DFT results

With HSEsol, we obtain for Sc2InGaSe6 (space group R3) a theoretical Eg (direct) of 1.616 eV.
With DFT (PBE), we obtain for Al₂InP₃ (space group P3m1) (at p = 6 GPa) a theoretical Eg (direct) of 2.126 eV.
Calculations on GeSi₃O₈ (space group Cmmm) ((010) biaxial strain, ε = -1.5%) with HSE06@PBE yield a theoretical Eg (direct) of 5.928 eV.
Calculations on CsSbI₄ (space group Cmmm) with r2SCAN meta-GGA yield a theoretical Eg (direct) of 1.697 eV.
With GW (G0W0 from PBE), we obtain for PbNaI₃ (space group Pm-3m) a theoretical Eg (direct) of 1.888 eV.
Calculations on Ga₂PAs (space group P3m1) ((0001) biaxial strain, ε = +3%) with GLLB-SC yield a theoretical Eg (direct) of 1.188 eV. In the lab, GaP0.5As0.5 (alloy, F-43m) shows a smallest direct gap of 2.04 eV (polycrystal, 1e+17 carriers per cm³, 300 K, electroreflectance).
With HSE06@PBE, we obtain for CdZnS2 (space group P3m1) a theoretical Eg (direct) of 2.215 eV.
With r2SCAN meta-GGA, we obtain for Al₃InO₆ (space group Cm) a theoretical Eg (direct) of 4.194 eV.
With PBE0, we obtain for Sc₂GeSiO₇ (space group Cm) (at p = 4 GPa) a theoretical Eg (direct) of 7.393 eV.
With DFT (PBE), we obtain for LiCuIn2Se4 (space group I-4) (-2.4% biaxial strain in the (001) plane) a theoretical Eg (direct) of 0.357 eV. In the lab, unstrained LiCuIn2Se4 (alloy, I-42d) shows a band gap of 1.5 eV.
Calculations on w-BN (space group P63mc) (+1.6% biaxial strain in the (10-10) plane, other dimensions held) with non-SCC DFTB (tight binding) yield a theoretical Eg (direct) of 8.324 eV. When BN (hexagonal (h-BN), P63/mmc) is measured, the smallest direct gap is 6.45 eV (film, doped, 300 K, photocurrent excitation spectroscopy).
Calculations on WSeTe (space group P-6m2) with GW (G0W0 from LDA) (remark: doubtful) yield a theoretical Eg (direct) of 1.011 eV.
Calculations on Mo₂W₂Se₇Te (space group P3m1) with HSE06@PBE yield a theoretical Eg (direct) of 1.856 eV.
Calculations on Zn₈S₅Se₃ (space group P3m1) with PBE+D3(BJ) yield a theoretical Eg (direct) of 1.422 eV.
With HSE06 hybrid DFT, we obtain for Al2AsSb (space group Pmn21) (-4.5% uniaxial strain along [010], other dimensions held) a theoretical Eg (direct) of 1.430 eV.
With HSE06 hybrid DFT, we obtain for TiSi₂O₆ (space group C222) a theoretical Eg (direct) of 5.955 eV.